Computed values

Ti3Nb3C4Si2 (space group P3m1)
functional: SevenNet-l3i5 (machine-learned potential)
formation energy per atom: -0.74 eV per atom

vanadium indium nitride (V3InN4) (space group Pm-3m)
functional: MACE-MPA-0 (machine-learned potential)
remark: not the ground state
formation energy per atom: -0.39 eV per atom

4H-zinc sulfide, started as P63mc (form 1)
functional: PET-OMat-S (machine-learned potential)
formation energy per atom: -0.82 eV per atom
expt.: ZnS (sphalerite, F-43m): formation enthalpy = -202.9 kJ/mol (298 K)

BaGa2B2 (space group I4/mmm)
functional: DFT-PBE
formation energy per atom: 0.28 eV per atom

scandium aluminum oxide (Sc3AlO6) (space group R3)
functional: DFT (LDA)
formation energy per atom: -3.75 eV per atom

hawleyite (cadmium sulfide)
functional: SevenNet-0+D3(BJ) (machine-learned potential)
formation energy per atom: -0.68 eV per atom
expt.: formation enthalpy = -148 kJ/mol (give or take 0.022, at 298 K, by oxide melt solution calorimetry)

Ti-Ta-Pt-Zn compound TiTaPtZn (space group P4mm)
functional: DFT-PBEsol
formation energy per atom: -0.32 eV per atom

ordered Mg0.2Cd0.4Zn0.4O (space group C2/m)
functional: MACE-MPA-0 (machine-learned potential)
formation energy per atom: -1.54 eV per atom

tungsten iron boride (WFeB) (space group Fmmm)
functional: PET-OMat-S (machine-learned potential)
formation energy per atom: -0.11 eV per atom

CsS2O6 (space group Fd-3m)
functional: MACE-MPA-0 (machine-learned potential)
formation energy per atom: -0.71 eV per atom

lithium silver chloride (Li2AgCl3) (space group Immm)
functional: MACE-MPA-0+D3(BJ) (machine-learned potential)
formation energy per atom: -1.53 eV per atom

Pd-Fe-Pt-Ni compound PdFePt3Ni3 (space group P-4m2)
functional: DFT-PBE
formation energy per atom: -0.12 eV per atom